DFT results

When In2P3S6Zr6 (R-3, #148) is calculated with r2SCAN, the volume is 22 Å³ per atom.
We ran HSE06 on C2O6Ti (Pa-3, #205) and found that its calculated least direct gap is 3.84 eV.
When O6TeW (P-3m1, #164) is calculated with r2SCAN+U, the formation energy is -1.6 eV per atom.
When BrGe3Sc2 (Cmcm, #63) is calculated with r2SCAN+rVV10, the density is 5.37 g/cm³, the energy above competing phases is 53 meV/atom, the cohesive energy is 4.58 eV/atom and the states at Fermi level is 0.29 per eV per atom.
When Ca4H8N2 (Cm, #8) is calculated with r2SCAN, the electronic permittivity by r2SCAN is 3.61.
When Cs3CuLi2Te3 (P-1, #2) is calculated with r2SCAN+rVV10, the magnetic moment is 0.0 μB per atom.
When AlLiMgS3 (Cc, #9) is calculated with GW (G0W0 from r2SCAN), the calculated band gap is 5.9 eV.
We ran r2SCAN on the (103) surface of C3Hf2Ta (Immm, #71) and found that its work function is 3.5 eV.
We ran r2SCAN on the (11-20) surface of AlC12PSi10 (P3, #143) (remark: may be polar) and found that its surface energy is 3.1 J/m².
We ran r2SCAN+U on Fe5O21Sr9W (Cm, #8) (remark: the crystal is unstable) and found that its energy to give off O2 is 1.54 eV per molecule.
We ran HSE06 on CrGaO3 (C2/m, #12) and found that its magnetic moment is 0.0 μB per atom.
We ran r2SCAN on the (110) surface of O6Ta2Ti (P4_2/mnm, #136) and found that its ionization energy is 4.1 eV.
When As2Mg2O7 (P2_1/c, #14) is calculated with HSE06, the calculated least direct gap is 5.41 eV and the calculated band gap with spin-orbit coupling is 5.38 eV.
When InTa3W2 (Cmcm, #63) is calculated with r2SCAN, the density is 15.51 g/cm³, the cohesive energy is 7.05 eV/atom and the states at Fermi level is 0.623 per eV per atom.
When the (041) surface of LaMn2Ni3 (Cmmm, #65) is calculated with r2SCAN, the surface energy is 1.6 J/m².
When KHf3N4 (R-3m) is calculated with r2SCAN, the density is 9.87 g/cm³, the energy above competing phases is 27 meV/atom, the cohesive energy is 6.55 eV/atom and the states at Fermi level is 0.15 per eV per atom.
We ran r2SCAN on TiNiH3 (Cmcm) and found that its formation energy is -0.4 eV per atom.
When Hf2N6NaSc3 (P-3m1, #164) is calculated with r2SCAN, the magnetic moment is 0.0 μB per atom.
We ran r2SCAN on Ag7Au8As (I4/mmm) and found that its bulk modulus is 125 GPa.
We ran r2SCAN on LiNiSn (P-62m, #189) and found that its volume is 16 Å³ per atom.
When the (211) surface of AgBi5Nb4O18 (Pmc21) is calculated with r2SCAN, the surface energy is 1.0 J/m².
When AlMg2Te4Tl (I-42m, #121) is calculated with r2SCAN+rVV10, the shear modulus is 10 GPa and the Young's modulus is 26 GPa.
We ran r2SCAN+U on MnO (I-4m2) and found that its volume is 13 Å³ per atom. In experiments on MnO (Fm-3m), the volume is 11.02 Å³/atom (diffraction).
We ran r2SCANh on Ba23HgMo8O48 (P-1, #2) and found that its calculated least direct gap is 3.18 eV and its density is 6.16 g/cm³.